Li₂Mg₃As₂Se [P4/mmm, #123]; PET-OMAD-S (machine-learned potential); average volume per atom: 18.5 Å3/atom
cubic perovskite SrNbO₃; DFT-PBEsol; average volume per atom: 12.9 Å3/atom; vs measured: SrNbO3 (Pnma): volume = 13.07 Å³/atom (diffraction)
NbWTe₄ [P6̄m2, #187], -0.5% uniaxial strain along [1-100]; rev-vdW-DF2; density of states within about 0.2 eV of the Fermi energy: 0.596 states/eV per atom; strain energy: 0.254 meV/atom; tension-positive uniaxial stress: -0.498 GPa
PtNi₆CuAl₈ [Pmmm, #47], -1% uniaxial strain along [001]; DFT (LDA); average volume per atom: 11.9 Å3/atom
EuSnN₂ [P3m1, #156], -3% biaxial strain in the (10-10) plane; MACE-MPA-0 (machine-learned potential); average volume per atom: 17.7 Å3/atom
fluorite-type mercury difluoride; LDA+U; Voigt–Reuss–Hill shear modulus: 21.03 GPa; modulus of elasticity (Hill average): 59.61 GPa; stiffness matrix element C11: 171.0 GPa; stiffness matrix element C12: 93.98 GPa; stiffness matrix element C44: 13.69 GPa
Mo₄SSe₄Te₃ [P3m1, #156], +2% biaxial strain in the (0001) plane; PBE+D3(BJ); strain energy: 9.880 meV/atom; average of the two in-plane principal stresses (tension taken as positive): 3.625 GPa
Ga₂NP [P3m1, #156], -1.2% uniaxial strain along [0001]; DFT-PBEsol (remark: without LO-TO splitting); highest-frequency Γ mode without LO–TO splitting: 575 cm⁻¹